Calculated properties

With r²SCAN+rVV10, we obtain for MnLi$_2$Cl$_4$ in Cmmm, #65 (on the lattice of Li2CoCl4) a net magnetic moment of 0.71 μB per atom.
With rVV10, we obtain for Pb2Ti2Te5 in P-3m1 a volume of 30.1 Å³ per atom.
In the lab, ZrN (Fm-3m) shows a volume of 11.99 Å³/atom (diffraction). With AM05, we obtain for cubic zirconium mononitride a volume of 11.8 Å³ per atom.
With DFT (PBEsol), we obtain for AlGaInP$_3$ in Cm, #8 (+0.5% uniaxial strain along [010]) a volume of 21.9 Å³ per atom.
Calculations on ordered W$_{0.5}$Mo$_{0.5}$STe in P3m1, #156 with PBE+D3(BJ) yield a lattice constant a of 3.318 Å, a lattice constant c of 12.79 Å, a density of 8.157 g/cm³ and a mean distance to the nearest neighbour of 2.519 Å.
With DFT (PBEsol), we obtain for Si$_2$GeO$_6$ in C222, #21 (at 5 GPa) a longest distance from O to its first shell of neighbours of 1.721 Å and a change in volume of -4.094 %.
In experiments on BiFeO3 (perovskite), the saturation moment per atom is 0.01 μB (in a saturating field, 5 K, weak ferromagnetism of canted antiferromagnet, epitaxial film, SQUID magnetometry). With RPBE, we obtain for α-BFO (remark: not the ground state) a net magnetic moment of 0.79 μB per atom.
Calculations on ordered In$_{0.5}$Ga$_{0.5}$Se$_{0.5}$Te$_{0.5}$ in P4/mbm, #127 with DFT (PBE) yield a formation energy of -0.39 eV per atom.
With DFT (PBE), we obtain for an ultrathin sheet of TiHf$_2$S$_6$ (+0.75% biaxial strain in its plane) an ionization potential of 6.50 eV.
With DFT (PBEsol), we obtain for CuSbOSe in R3m a lowest optical phonon at the zone centre (negative if imaginary) of 41.74 cm⁻¹.
Calculations on CoFe$_3$Te$_4$ in P$\bar{4}$m2, #115 (+3% biaxial strain in the (001) plane) with rev-vdW-DF2 yield a strain normal to the (001) plane of -2.382 %.
With WC, we obtain for an ultrathin sheet of molybdenum diselenide an electron affinity of 3.78 eV.
Calculations on an ultrathin sheet of AlCuPBr (+1% biaxial strain in its plane) with DFT-LDA yield a calculated band gap of 0.00 eV.
Calculations on alpha-Ta2C in P-3m1 (-1.5% biaxial strain in the (0001) plane, other dimensions held) with PET-MAD-S 1.6 (machine-learned potential) (remark: without LO-TO splitting) yield a highest zone-center phonon frequency of 627 cm⁻¹.
Calculations on ordered WSe$_{0.75}$Te$_{1.25}$ in Pm, #6 with DFT (PBE) yield a calculated smallest direct gap of 0.934 eV.
Calculations on ordered Ge$_{0.75}$Sn$_{0.25}$S$_{0.5}$Te$_{0.5}$ in P4/mmm, #123 (at 2 GPa) with PET-OMAD-S (machine-learned potential) yield a volume of 23.4 Å³ per atom.
Calculations on Hf$_2$BiLiO$_6$ in I$\bar{4}$2m, #121 with MACE-MPA-0 (machine-learned potential) yield a volume of 13.3 Å³ per atom.
Calculations on SnGe3 in P-4m2 (+2% uniaxial strain along [110]) with DFT-LDA yield a volume of 25.2 Å³ per atom.
When Pb0.5Sr0.5TiO3 (alloy) is measured, the optical gap is 3.55 eV (film). With GLLB-SC, we obtain for Ti$_2$PbSrO$_6$ in Pmm2, #25 (-0.75% biaxial strain in the (010) plane) a calculated band gap of 3.63 eV.
Calculations on mercury(I) chloride in I4/mmm, #139 (+1% biaxial strain in the (100) plane) with r²SCAN+D3(BJ) yield a mean electron effective mass of 0.66 electron masses.
Calculations on In2AsSb in P3m1 (+3% uniaxial strain along [0001]) with DFT (PBE) yield a mean transverse strain of -0.582 %.
Calculations on ordered Ge$_{0.5}$Si$_{0.5}$O$_2$ in C2, #5 (-1% uniaxial strain along [001]) with DFT (PBEsol) yield a mean electron effective mass of 0.63 electron masses.
Calculations on NiAs-type aluminium phosphide in P6$_3$/mmc, #194 (at 2 GPa, started as NiAs type) with DFT-LDA yield a density of states within about 0.2 eV of the Fermi level of 0.164 states/eV per atom, a mean Fermi velocity of 5.944 10⁵ m/s and an enthalpy relative to the P63/mmc structure of -479.0 meV/atom.
Calculations on pyrite-type CdS$_2$ (+3% uniaxial strain along [111]) with DFT (PBEsol) yield a volume of 20.9 Å³ per atom.
Calculations on SnCuMg in F$\bar{4}$3m, #216 with PET-OMAD-S (machine-learned potential) (remark: without LO-TO splitting) yield a highest zone-center phonon frequency of 229 cm⁻¹.
With SCAN, we obtain for LaGeAlTiO$_6$ in F$\bar{4}$3m, #216 a formation energy of -2.98 eV per atom.
With DFT (PBE), we obtain for LaYO3 in P3m1 a density of 6.026 g/cm³, a mean distance to the nearest neighbour of 2.332 Å, a lattice constant a of 3.810 Å, a lattice constant c of 6.045 Å and a mean distance from the Y site to its 4 nearest neighbours of 2.240 Å.
With DFT (PBEsol), we obtain for a sheet of TiSn2S3Se3 (+1% uniaxial strain along a shortest lattice vector) an energy relative to the unstrained cell of 0.588 meV/atom and a uniaxial stress, positive in tension of 0.533 N/m.
With PBEsol+D3, we obtain for In5AlN6 in P3m1 (+0.75% biaxial strain in the (0001) plane) an energy relative to the unstrained cell of 1.211 meV/atom and a mean in-plane stress, positive in tension of 1.782 GPa.
Calculations on ordered Si$_{0.5}$Ge$_{0.5}$ in P6$_3$mc, #186 with DFT (PBE) yield a volume of 22.1 Å³ per atom.
With hybrid DFT (HSE06), we obtain for Li$_8$GeO$_6$ in P6$_3$cm, #185 (+4.5% uniaxial strain along [1-100]) a calculated band gap of 5.60 eV.
With MACE-MPA-0 (machine-learned potential), we obtain for ordered Sn$_{0.5}$Si$_{0.5}$C in P3m1, #156 a formation energy of 0.86 eV per atom.